First-principles data

Within r²SCAN, ZrWC$_{2}$ (space group No. 166) is found to have a ΔH$_{f}$ of -0.5 eV atom⁻¹.
Within r2SCAN+rVV10, the (110) facet of Ti$_{3}$N$_{4}$ (space group No. 221) is found to have a WF of 4.3 eV.
Within r²SCAN, Cs$_{2}$MgAuAs (space group No. 194) is found to have a crystal density of 4.87 g/cm^3, a ΔE vs. competing phases of 130 meV per atom and a cohesion energy of 2.39 eV atom⁻¹.
H$_\text{i}$ in NaSiB$_{3}$ (space group No. 166) was studied in r2SCAN+rVV10, against HSE06's band edges, where its donor energy level below the bottom of the conduction band equals 1.40 eV, its acceptor transition level relative to the valence band maximum equals 2.00 eV, its depth of the defect's deepest level from the nearer band edge equals 1.40 eV and its formation energy of H_i⁺ at the VBM equals 0.63 eV.
Within HSE, SrO (space group No. 14) is found to have a calculated energy band gap of 4.0 eV. In the lab, SrO (Fm-3m) shows a band gap of 5.7 eV.
The (102) facet of Ca$_{5}$Si$_{3}$ (space group No. 140) was studied in r²SCAN, where its WF equals 3.0 eV.
monoclinic KN₂O₄Ti₄ (space group P2₁/m) was studied in r²SCAN, where its average volume per atom equals 12 Å3/atom.
Within r²SCAN, Cu$_{3}$Sb (space group No. 14) is found to have a crystal elongation from the Wulff construction of 1.06, a degree of flatness of the equilibrium particle shape of 9.58, a proportion of the equilibrium particle surface occupied by the dominant facet type of 84 %, a Wulff-averaged surface energy of 0.21 J m⁻² and a sphericity (Wulff construction) of 0.44.
W$_{7}$Re$_{2}$B$_{4}$C$_{7}$ (space group No. 187) was studied in r²SCAN, where its ΔH$_{f}$ equals -0.2 eV atom⁻¹.
Within r2SCAN+rVV10, Hg$_{4}$Cd$_{30}$Te (space group No. 143) is found to have a ΔH$_{f}$ of 0.0 eV atom⁻¹.
Within r2SCAN+U, CuMnO$_{2}$ (space group No. 63) is found to have a crystal density of 5.39 g/cm^3 and a ΔE vs. competing phases of -17 meV per atom. Experiment gives CuMnO2 (crednerite, C2/m) a density of 5.49 g/cm³ (calculated from cell).
Within r²SCAN, Heusler Pd$_{2}$HfSn (space group No. 225) is found to have a ΔH$_{f}$ of -0.7 eV atom⁻¹.
La3V2N6 (space group I4/mmm) was studied in r²SCAN, where its ΔH$_{f}$ equals -1.5 eV atom⁻¹.
The (001) surface of Y4Pt9Al24 (space group P-1) was studied in r²SCAN, where its WF equals 4.4 eV.
Within GGA-PBEsol, Tl$_{2}$SrTi$_{2}$O$_{6}$ (space group No. 139) is found to have a crystal density of 6.79 g/cm^3 and a ΔE vs. competing phases of 90 meV per atom.
Within r²SCAN, the (11$\bar{2}$0) facet of Ca$_{3}$MgZrO$_{6}$ (space group No. 167) is found to have a surface energy of 1.0 J m⁻².
Within r²SCAN, InAlO$_{3}$ (space group No. 12) is found to have a G-modulus of 73 GPa and a Young's modulus of elasticity of 190 GPa.
Ca$_{3}$SbO (space group No. 221) was studied in r2SCAN+rVV10, where its net magnetic moment μ equals 0.0 μ_B/atom.
Ba$_{2}$InSb$_{2}$F (space group No. 132) was studied in HSE, where its calculated direct band gap equals 1.62 eV and its calculated SOC-corrected band gap equals 1.28 eV.
Within r²SCAN, interstitial H in Pt3InSn5 (space group C2/c) is found to have a binding energy E$_{b}$ of one inserted H atom of -1.05 eV, a ΔV on adding one H atom of 9.4 Å^3 and a net spin moment change of the simulation cell after inserting one hydrogen atom of 0.00 μ_B.
The (110) facet of KCa$_{2}$Au$_{4}$ (space group No. 139) was studied in r²SCAN, where its WF equals 2.6 eV.
Cs$_{2}$Li$_{2}$SeS (space group No. 51) was studied in HSE, where its ΔH$_{f}$ equals -1.3 eV atom⁻¹.
The (1$\bar{1}$0) facet of Y$_{6}$HfTcSi$_{8}$O$_{28}$ (space group No. 1) was studied in r²SCAN, where its surface energy equals 1.1 J m⁻².
BiTaO$_{4}$ (space group No. 15) was studied in HSE, where its ΔH$_{f}$ equals -2.3 eV atom⁻¹.